{"formula": "cubic strontium zirconium trioxide", "xc": "GLLB-SC", "theoretical band-gap energy [eV]": 6.38}
{"formula": "B2NP", "sg": "R3m", "case": "+3% biaxial strain in the (0001) plane", "xc": "GW (G0W0 from PBE)", "theoretical band-gap energy [eV]": 1.63}
{"formula": "CsHgBr3", "sg": "Pm-3m", "case": "-1% strain applied along the [111] axis", "xc": "HSE", "theoretical band-gap energy [eV]": 0.00, "lab value": "unstrained CsHgBr3 (trigonal noncentrosymmetric, P32): band gap = 3.0 eV (powder, UV-vis diffuse reflectance)"}
{"formula": "Ni3Ga", "sg": "Pm-3m", "case": "cell parameters taken from Ni3Si", "xc": "DFT-LDA", "theoretical band-gap energy [eV]": 0.00, "lab value": "unstrained Ni3Ga (Cu3Au type, Pm-3m): band gap = 0 eV (a metal, no gap)"}
{"formula": "LiNbO3-type zinc metatitanate", "sg": "R3c", "xc": "GGA-PBE", "theoretical band-gap energy [eV]": 2.89, "lab value": "ZnTiO3 (R-3): band gap = 3.06 eV"}
{"formula": "ZrSSe", "case": "sheet", "xc": "HSEsol", "theoretical band-gap energy [eV]": 1.28}
{"formula": "Sc2MgO4", "sg": "R3m", "xc": "r²SCAN", "theoretical band-gap energy [eV]": 3.39}
{"formula": "AuCuSc2O4", "sg": "P-6m2", "case": "external pressure of 9 GPa", "xc": "HSE", "theoretical band-gap energy [eV]": 2.94}
{"formula": "berthierite (FeSb2S4)", "sg": "Pnma", "case": "ε_biax = -1.2% in the (001) plane", "xc": "r²SCAN", "theoretical band-gap energy [eV]": 0.46}
{"formula": "CaIn2Se4", "sg": "I-4", "xc": "HSE06@PBE", "theoretical band-gap energy [eV]": 2.25}
{"formula": "EuCaTi2O6", "sg": "P4/mmm", "case": "on the lattice of EuSrTi2O6", "xc": "GGA-PBEsol", "theoretical band-gap energy [eV]": 0.00}
{"formula": "Ag4HfSe2S2", "sg": "P-421m", "xc": "GGA-PBEsol", "theoretical band-gap energy [eV]": 0.91}
{"formula": "wurtzite aluminium nitride", "xc": "GW (G0W0 from PBE)", "theoretical band-gap energy [eV]": 5.78, "lab value": "band gap = 6.2 eV (2H, direct)"}
{"formula": "K2Al2SSe3", "sg": "P3m1", "xc": "HSE", "theoretical band-gap energy [eV]": 0.66}
{"formula": "In3Bi", "sg": "Fm-3m", "xc": "r²SCAN", "theoretical band-gap energy [eV]": 0.00}
{"formula": "Pb2SnSe2Te", "sg": "I4mm", "case": "-0.75% uniaxial strain along [100]", "xc": "GGA-PBE", "theoretical band-gap energy [eV]": 0.35}
{"formula": "pyrophanite (manganese metatitanate)", "sg": "R-3", "xc": "HSE", "theoretical band-gap energy [eV]": 3.12}
{"formula": "ZrTi3O8", "sg": "C2/m", "xc": "GGA-PBE", "theoretical band-gap energy [eV]": 2.03}
{"formula": "Hf5SiN8", "sg": "R-3m", "xc": "RPBE", "theoretical band-gap energy [eV]": 1.11}
{"formula": "Zr3TiN4", "sg": "R-3m", "case": "[1-100]–[0001] shear strain: +1.8%", "xc": "GGA-PBE", "theoretical band-gap energy [eV]": 0.00}
{"formula": "NaNbO3 (sodium metaniobate)", "sg": "R3m", "case": "ε_biax = +0.75% in the (0001) plane", "xc": "GW (G0W0 from PBE)", "theoretical band-gap energy [eV]": 3.87, "lab value": "unstrained NaNbO3 (Pbcm): band gap = 3.4 eV (photoconductivity)"}
{"formula": "K2TaSbO6", "sg": "P4/mmm", "case": "+3% strain applied along the [110] axis", "xc": "HSE06@PBE", "theoretical band-gap energy [eV]": 2.18}
{"formula": "W2SeTe3", "sg": "P3m1", "xc": "HSEsol", "theoretical band-gap energy [eV]": 1.13}
{"formula": "RuTaAg2", "sg": "Imm2", "case": "external pressure of 3 GPa", "xc": "DFT-LDA", "theoretical band-gap energy [eV]": 0.00}